HfV2NiSi4 in Pm, no. 6 was studied in PBEsol, where its formation energy equals -0.47 eV per atom. Within r2SCAN, ZrNb2Al4 in I4/mmm, no. 139 is found to have a formation energy of -0.47 eV per atom. Within HSE06, lithium persulfide (LiS) in P6_3/mmc, no. 194 (ε_biax = +4.5% in the (0001) plane) is found to have a volume of 17.7 Å3/atom. Within LDA, Na2MnS2 in Ibam, no. 72 (remark: not the ground state; doubtful) is found to have an electron effective mass m* of 1.67 m_e. CsCuAs in C2/m was studied in r2SCAN (remark: doubtful: the k-mesh, or the interpolation on it, may be too coarse), where its mean nearest-neighbour distance equals 2.726 Å, its minimum distance from Cu to its nearest neighbors equals 2.317 Å and its longest Cu–X distance (X = first-shell neighbor) equals 2.521 Å. HgZn4S2Te3 in R3m was studied in r2SCAN, where its cell parameter a equals 4.179 Å, its unit-cell edge length c equals 51.72 Å, its mass per unit volume equals 5.789 g/cm^3 and its mean nearest-neighbour distance equals 2.488 Å. Within rev-vdW-DF2, Sn5Se2I6 in C2/m is found to have a formation energy of -0.71 eV per atom. Within PBEsol, SrMnInP in P4/nmm, no. 129 is found to have an electronic density of states near the Fermi level (within about 0.2 eV) of 0.751 states/eV per atom, a degree of spin polarisation around E_F of -44.63 % and a largest on-site spin moment of 0.950 μ_B. In experiments on unstrained Ni3In (P63/mmc), the band gap is 0 eV (a metal, no gap). Within HSEsol, hexagonal Ni3In (under uniaxial strain of -2.4% in the [0001] direction) is found to have a computed electronic band gap of 0.00 eV. LiLuNiPb in F-43m was studied in PET-OMat-S (machine-learned potential) (remark: without LO-TO splitting), where its highest-frequency Γ mode without LO–TO splitting equals 349 1/cm. ordered InAl0.5Ga0.5Se3 in P1, no. 1 was studied in r2SCAN, where its hole effective mass m_h* harmonically averaged over directions equals 0.454 m_e. silver tetrathiophosphate (Ag3PS4) in P-43m, no. 215 was studied in r2SCAN, where its formation energy equals -0.23 eV per atom. Ti2W3Ni in C2, no. 5 was studied in MACE-MPA-0 (machine-learned potential) (remark: doubtful), where its volume equals 15.5 Å3/atom. Within r2SCAN, Fe4CoSn4 in I4/m is found to have an electronic density of states near the Fermi level (within about 0.2 eV) of 0.640 states/eV per atom, a degree of spin polarisation around E_F of -46.63 % and a largest on-site spin moment of 2.682 μ_B. Within MACE-MPA-0 (machine-learned potential), Rh2CoPtAl4 in R-3m, no. 166 (ε_biax = +2% in the (0001) plane) is found to have a volume of 13.7 Å3/atom. 2H-niobium disulphide was studied in rev-vdW-DF2 (remark: doubtful: a label or description may not fit the structure that was computed), where its energy relative to the R3m phase equals -0.38 meV/atom. In the lab, AgAlSe2 (chalcopyrite, I-42d) shows a density of 5.07 g/cm³ (X-ray). Within r2SCAN, silver aluminum diselenide (AgAlSe2) in Ibam, no. 72 is found to have a mass per unit volume of 4.926 g/cm^3, a mean nearest-neighbour distance of 2.505 Å, a cell parameter a of 6.234 Å, a length of lattice vector b of 10.61 Å, a unit-cell edge length c of 5.968 Å and an average of the 4 shortest interatomic distances from the Al site of 2.412 Å. Within HSEsol, ZrMo2Se8 in C2/m, no. 12 is found to have a computed electronic band gap of 0.00 eV. Within PBEsol, ordered Mg0.5Zn0.5MoN2 in P-3m1, no. 164 is found to have a lowest q = 0 optical phonon frequency ν_opt (minus sign if imaginary) of 58.45 1/cm, a mean electronic dielectric constant ε_∞ of 12.39 and a directionally averaged long-wavelength refractive index of 3.520. Within PBEsol, SrMoFeP2 in I-4m2, no. 119 (parallel (FM) spin order) is found to have a volume of 17.8 Å3/atom. Within PET-OMat-S (machine-learned potential), MnFe6Ni in Pmm2, no. 25 (remark: without LO-TO splitting) is found to have a highest-frequency Γ mode without LO–TO splitting of 304 1/cm. Within WC, praseodymium oxytelluride (Pr2O2Te) in P-3m1, no. 164 is found to have an electronic density of states near the Fermi level (within about 0.2 eV) of 3.435 states/eV per atom, a degree of spin polarisation around E_F of 100 % and a largest on-site spin moment of 1.918 μ_B. AuTaNbSb3 in I2_12_12_1, no. 24 was studied in HSE06 (remark: doubtful: it includes the strain energy of another functional's geometry), where its formation energy equals -0.18 eV per atom. CaMg5Ga2 in Immm was studied in PET-OMAD-S (machine-learned potential), where its lowest q = 0 optical phonon frequency ν_opt (minus sign if imaginary) equals 104.6 1/cm.